DFT results

Cu as a dilute alloying solute in Ta₃C₂N (P6₃/mmc) was studied in r2SCAN, where its solution enthalpy ΔH_sol of copper equals 2.80 eV, its ΔH_sol(Cu) at saturation equals 2.80 eV, its Cu-induced volume change per dopant atom equals -0.2 Å3 and its enthalpy of solution at saturation relative to that from the pure element equals 0.00 eV. Within r2SCAN, Zr₂Nb₂C₃As (R-3m) is found to have an atomic volume of 13.7 Å³/atom. Within HSE06, BiRhO₃ (Pnma) is found to have a calculated smallest direct gap of 2.29 eV, a calculated band gap including spin-orbit coupling of 1.77 eV, a ρ of 9.52 g/cm³ and an energy above the lowest-energy combination of other phases of 0 meV atom⁻¹. As measured, BiRhO3 (Pnma) has a band gap of 1.3 eV (powder, diffuse reflectance). Within r2SCAN, Ta₂FeNiGe₂ (Pmn2₁) is found to have a maximum local magnetic moment of 2.10 μB, a magnetisation μ_0M of 0.00 T, an absolute spin polarisation at the Fermi level of 0.00 % and an energy change from FM to the most stable non-FM ordering of -41 meV per magnetic atom. AgMnAsO4 (Pnma) was studied in r²SCAN+U+rVV10, where its G equals 36 GPa and its elastic modulus (E) equals 98 GPa. The (101) surface plane of La₂Ni₃Ge₅ (Ibam) (spin-unpolarized) was studied in r2SCAN, where its E_surf equals 1.09 J/m^2. SrCa₃Cu₄N₄ (P-42m) was studied in HSE06, where its calculated energy gap equals 1.22 eV. IrSnAs (Pmn2₁) was studied in r²SCAN+rVV10, where its G equals 90 GPa and its elastic modulus (E) equals 224 GPa.